crystal & symmetry & case & functional & remark & result & measured \\
\hline
tetragonal GaPt₉Hf₂ & P4/mmm & neutral vacant Pt site (Va_Pt) (site 1 of 4), 24-atom supercell, referenced to the pure elements & DFT-HSE06 & doubtful: it includes the strain energy of another functional's geometry & formation enthalpy 1.6 eV & - \\
monoclinic Al₂Ge₂O₇ & C2/c & - & DFT-r2SCAN & - & cell volume per atom 11 A^3/atom & volume 11.39 Å³/atom (diffraction) \\
trigonal ordered Mg₀.₃₇₅Zn₀.₆₂₅S & P3m1 & S-site As (As_S) (site 5 of 8), 1-in-24 replacement & DFT-PBEsol & - & cell spin magnetic moment 1 Bohr magnetons; highest spin magnetic moment among all atomic sites 0.398 Bohr magnetons & - \\
trigonal Ti₂ScBa₃O₉ & P-3m1 & - & SevenNet-0 (machine-learned potential) & - & cell volume per atom 14 A^3/atom & - \\
stannite Ag2CdGeSe4 & I-42m & - & DFT-PBEsol & - & E_form -0.3 eV per atom & - \\
cubic Al₈Fe₅ & I-43m & Al-site Zn (Zn_Al) (11-fold site), 1-in-16 replacement & DFT-PBEsol & - & electronic density of states near the Fermi level (within about 0.4 eV) 0.517 states/eV per atom; spin polarisation in the vicinity of the Fermi level -44.05 %; cell spin magnetic moment 14.92 Bohr magnetons; highest spin magnetic moment among all atomic sites 1.894 Bohr magnetons & - \\
orthorhombic ordered Zr₀.₄Ti₀.₆N & Immm & - & HISS & - & theoretical band gap E_g 0.0 eV & - \\
CsRbTlSb & Imm2 & (010) surface, 6.2 Å film & TM & - & theoretical direct band gap 0.331 eV & - \\
CoFe & P-6m2 & - & SevenNet-l3i5 (machine-learned potential) & - & cell volume per atom 11 A^3/atom & CoFe (Pm-3m): volume 11.66 Å³/atom (diffraction) \\
monoclinic ordered HfTaSe₃.₅Te₀.₅ & Pm & Se-site Bi (Bi_Se) (site 5 of 7), 1-in-14 replacement & rVV10 & - & ΔE_sub 2.1 eV & - \\
In₈Mg & - & (001)-cut slab, around 10 angstroms thick, outermost indium swapped out for gallium & DFT-r2SCAN & doubtful & electronic density of states near the Fermi level (within about 0.2 eV) 0.271 states/eV per atom & - \\
orthorhombic Sc₂Se₂Te & Immm & (100) slab, 5.9 Å thick film & HSEsol & - & E_vac − E_CBM 4.3 eV & - \\